Calculated properties

| Compound | Symmetry | System | Theory | Volume [Å³/atom] | observed |
|---|---|---|---|---|---|
| NaK2RbBr4 | P2/m, No. 10 | under biaxial strain of +3% in the (001) plane | optPBE-vdW | 37 | - |
| Au2P2SeS3 | Cm, No. 8 | - | rVV10 | 23 | - |
| Sc4C3 | I-43d, No. 220 | - | SevenNet-l3i5 (machine-learned potential) | 13 | - |
| Pt2PdSrO6 | Cmmm, No. 65 | - | GAM | 13 | - |
| InSr2O4 | I4/mmm, No. 139 | - | AM05 | 15 | - |
| PdIrZr6 | I4/mmm, No. 139 | - | rVV10 | 21 | - |
| AlBa3O | Pm-3m, No. 221 | - | r2SCAN | 33 | - |
| MoHf5 | Cmmm, No. 65 | - | r2SCAN | 21 | - |
| orthorhombic perovskite ZrSrO3 | Pnma, No. 62 | - | LDA | 13 | volume = 13.79 Å³/atom (diffraction) |
| Li3Al | Fm-3m | - | r2SCAN | 17 | - |
| Ga2In2Se3Te | Cm, No. 8 | under biaxial strain of -1% in the (100) plane | HSE06+D3(BJ) | 27 | - |
| double perovskite NbLuBa2O6 | - | - | r2SCAN | 15 | - |